Compound; Space group; System; Functional; Result; lab value
C15 ZrMo2; Fd-3m; -; r2SCAN meta-GGA; volume per atom 18.3 Å³/atom; volume = 18.36 Å³/atom (diffraction)
tetragonal IrRhZnAl; P42/mmc; -; PET-OMAD-S (machine-learned potential); relative energy vs. F-43m ordering 10.52 meV per atom; -
bcc SF6; Im-3m; -; G0W0+BSE; "EB of the lowest-lying direct exciton 4.785 eV; optical gap (lowest bright exciton) 10.32 eV; n_BSE(589 nm) 1.319"; -
orthorhombic BaCa2Sn; Cmcm; -; r2SCAN meta-GGA; distance from Ca to its farthest first-shell neighbor 3.275 Å; -
CuWS4; P2/c; -; optB88-vdW; density of states N(E) averaged over approximately EF ± 0.4 eV 0.497 states/eV per atom; -
trigonal TlGeBiI6; P312; -; PET-OMat-S+D3(BJ) (machine-learned potential); formation enthalpy -0.73 eV/atom; -
trigonal Cd4S2SeTe; P3m1; -3% strain along [0001], no Poisson relaxation; PBE0; computed bandgap energy 1.50 eV; -
Cd6Cu; R-3; on the lattice of Ag6Cu; PET-MAD-S 1.6 (machine-learned potential); "elastic tensor component C44 17.20 GPa; Poisson's ratio (Voigt–Reuss–Hill average) 0.434; longitudinal wave velocity of the polycrystalline aggregate 3.936 km s⁻¹; polycrystalline transverse sound velocity 1.339 km s⁻¹; Debye temperature from elastic constants 177.7 K"; -